DFT results

We ran HSE06 on charge-compensated Tm-doped tetragonal HfO2 (P42/nmc) with Tm on 12.5% of cation sites and vacancies on 3.12% of O sites (cell and ions relaxed to zero stress, single Hf28Tm4O62 SQS cell) (remark: not checked against measurements; the tetragonal cell is distorted, and is tetragonal only on average; nearer to cubic than to tetragonal; 4f levels left out) and found that its calculated Eg (counting any defect levels) is 6.02 eV. We ran r2SCAN+rVV10 on InNdO3 [#62] (remark: this method missed its lab check; 4f levels left out) and found that its calculated Eg is 3.43 eV. Experiment gives it a band gap of 4.13 eV (orthorhombic perovskite, ceramic, diffuse reflectance spectroscopy). We ran DD-PBE0 on r2SCAN+rVV10 geometries on CaO3Sn [#62] and found that its calculated Eg is 4.84 eV. Experiment gives it an optical gap of 4.44 eV (at an unstated temperature). When Ba-substituted perovskite SrTiO3 (3 Ba on Sr sites per 4 formula units) (lowest arrangement found, (001) film at 0% biaxial strain, space group Pm) is calculated with HSE06 on r2SCAN+rVV10 geometries (remark: not checked against measurements; for one orientation of the dopants), the calculated Eg is 3.74 eV.